First-principles data

CuAlxIn1−xS2 (x = 0.125) in I-42d, random solid solution by DFT-r2SCAN => volume 21 Å3/atom
In3VO6 in R-3 by r²SCAN+U => volume 12 Å3/atom
CaSrN in R-3m, random solid solution by r²SCAN+rVV10 => volume 27 Å3/atom
double perovskite Sr2MnReO6 by DFT-r2SCAN => volume 13 Å3/atom
InxY1−xTe (x = 0.5) in Fm-3m, random solid solution by r²SCAN+rVV10 => volume 33 Å3/atom
CuAlxGa1−xSe2 (x = 0.75) in I-42d, random solid solution by DFT-r2SCAN => volume 22 Å3/atom
PbHfI6 in C2/m by r²SCAN+rVV10 => volume 41 Å3/atom
In1.25Ga0.75O3 in R-3c, random alloy by DFT-r2SCAN => volume 12 Å3/atom
NixMg1−xMoO4 (x = 0.625) in P2/c, random solid solution by r²SCAN+U => volume 11 Å3/atom
Ba2V0.25Fe0.75O4 in P21/c, random solid solution by r²SCAN+U => volume 17 Å3/atom
PbxBa1−xTe (x = 0.743) in Fm-3m, random solid solution by r²SCAN+rVV10 => volume 36 Å3/atom
ZnSnxSi1−xAs2 (x = 0.125) in I-42d, random solid solution by r²SCAN+rVV10 => volume 22 Å3/atom
ZnIn2Se3Te in I-4, random solid solution by r²SCAN+rVV10 => volume 28 Å3/atom
Y(NO3)3 (yttrium nitrate) in P21/c by r²SCAN+rVV10 => volume 12 Å3/atom
Gd0.25Er0.75VO4 in I41/amd, random alloy by DFT-r2SCAN => volume 13 Å3/atom
Tl2PbBe2F8 in R-3m by r²SCAN+rVV10 => volume 14 Å3/atom
η-manganese(II) nitride in I4/mmm by DFT-r2SCAN => volume 11 Å3/atom
MoxMn1−xTe2 (x = 0.95) in P63/mmc, random solid solution by r²SCAN+rVV10 => volume 26 Å3/atom
PbZr3O7 in P21/m by DFT-r2SCAN => volume 15 Å3/atom
N-niobium pentoxide by DFT-r2SCAN => volume 14 Å3/atom; vs measured: Nb2O5 (C2/c): volume 11.91 Å³/atom (diffraction)
(CoxFe1−x)2MnAl (x = 0.25) in Fm-3m, random solid solution by DFT-r2SCAN (remark: The cell didn't keep the structure that is given, since it was strained by 9%, so its values are those of a distorted form) => volume 12 Å3/atom
CuTaS3 in P21/m by r²SCAN+rVV10 => volume 20 Å3/atom; vs measured: CuTaS3 (Pnma): volume 19.80 Å³/atom (diffraction)
RhIn0.233Ga0.767 in Pm-3m, random alloy by DFT-r2SCAN => volume 14 Å3/atom
skutterudite YRu4P12 by DFT-r2SCAN => volume 15 Å3/atom
Zr(O1−xTex)2 (x = 0.031) in P21/c, random solid solution by DFT-r2SCAN (remark: The cell didn't keep the structure that is given, since its atoms moved up to 0.9 Å from their sites, so its values are those of a distorted form) => volume 12 Å3/atom
Ti4Ta2C5 in C2/m by DFT-r2SCAN => volume 11 Å3/atom
TiS1.486Se0.514 in P-3m1, random alloy by r²SCAN+rVV10 => volume 20 Å3/atom
Cr1−xMox (x = 0.5) in Im-3m, random solid solution by DFT-r2SCAN => volume 14 Å3/atom
Mn0.25Co0.75Pt3 in Pm-3m, random alloy by DFT-r2SCAN => volume 15 Å3/atom
Gd4B3C4 in P2/m by DFT-r2SCAN => volume 14 Å3/atom; vs measured: Gd4B3C4 (P-1): volume 14.27 Å³/atom (293 K, diffraction)
TlPtSe in C2/m by r²SCAN+rVV10 => volume 25 Å3/atom
CuNiTe in C2/m by r²SCAN+rVV10 => volume 18 Å3/atom